Simulation summary

## Mg2ZnO3 (space group P-3m1)
BLYP+D3 results
remark: doubtful: it includes the strain energy of another functional's geometry
heat of formation: -2.58 eV/atom

## cubic titania (space group Fm-3m)
GW (G0W0 from PBE) results
calculated direct gap E_g,dir: 2.912 eV
expt.: TiO2 (anatase, I41/amd): smallest direct gap 3.98 eV (experiment quoted from earlier work)

## ZrGeO4 (zirconium germanate) (space group Pmn21), (100) in-plane biaxial strain of -1.5%
AM05 results
effective mass of electrons: 0.40 m₀

## TiSiO4 (space group Cmmm), on the lattice of SnSiO4
GW (G0W0 from PBE) results
calculated direct gap E_g,dir: 2.631 eV

## GeHf2N4 (space group Pm)
SevenNet-0 (machine-learned potential) results
G_VRH: 43.12 GPa
VRH Young's modulus: 116.1 GPa
VRH Poisson's ratio: 0.346
polycrystalline longitudinal elastic wave velocity v_l: 4.872 km s⁻¹
v_t (polycrystal): 2.363 km s⁻¹
Debye temperature from elastic constants: 321.1 K

## NaAlTe2 (space group I4/mcm), -0.5% biaxial strain in the (001) plane
PBEsol results
effective mass of electrons: 0.28 m₀

## spinel iron chromium sulfide, (001) in-plane biaxial strain of -0.5%
PBE results
remark: not the ground state
magnetization M: 1.39 μB per atom
expt.: FeCr2S4 (Fd-3m): net moment 0.269 μB/atom (at 4.2 K, by magnetometry, on a single crystal)

## CdI2-type tin(IV) selenide, +2.25% axial strain in the [11-20] direction
LDA results
strain energy E_s: 3.243 meV/atom
uniaxial tensile stress (negative in compression): 1.875 GPa

## Sc3CoC4 (space group Immm), -3% axial strain in the [100] direction
r²SCAN results
distance from scandium to the furthest atom in its first coordination sphere: 2.371 Å
mean transverse strain ε_trans: 0.760 %

## Nd2S3 (neodymium sesquisulfide) (space group P-3m1)
SevenNet-0 (machine-learned potential) results
average volume per atom: 25.6 A^3/atom

## KGaCuAs2 (space group P-4m2)
PBEsol results
calculated band-gap energy: 0.00 eV

## ordered In0.25Ga0.75Se (space group P3m1)
PET-MAD-S 1.6+D3(BJ) (machine-learned potential) results
lowest zone-center optical phonon frequency (negative if imaginary): 12.63 cm⁻¹

## PdNiGe (space group P3m1)
PET-OMat-S (machine-learned potential) results
remark: without LO-TO splitting
highest-frequency Γ mode without LO–TO splitting: 254 cm⁻¹

## Ta5NbN6 (space group Cm)
PET-MAD-S 1.6 (machine-learned potential) results
bulk modulus B: 273 GPa

## rutile VO2 (space group P42/mnm)
SevenNet-l3i5 (machine-learned potential) results
remark: doubtful: it relaxed to a cell whose proportions differ from the given one's by over 8%
G_VRH: 87.26 GPa
VRH Young's modulus: 232.6 GPa
relative energy vs. the I4/mmm polymorph: -130.3 meV/atom
VRH Poisson's ratio: 0.333
polycrystalline longitudinal elastic wave velocity v_l: 8.846 km s⁻¹
v_t (polycrystal): 4.427 km s⁻¹

## BaMgOS (space group Cmcm)
PBEsol results
heat of formation: -2.27 eV/atom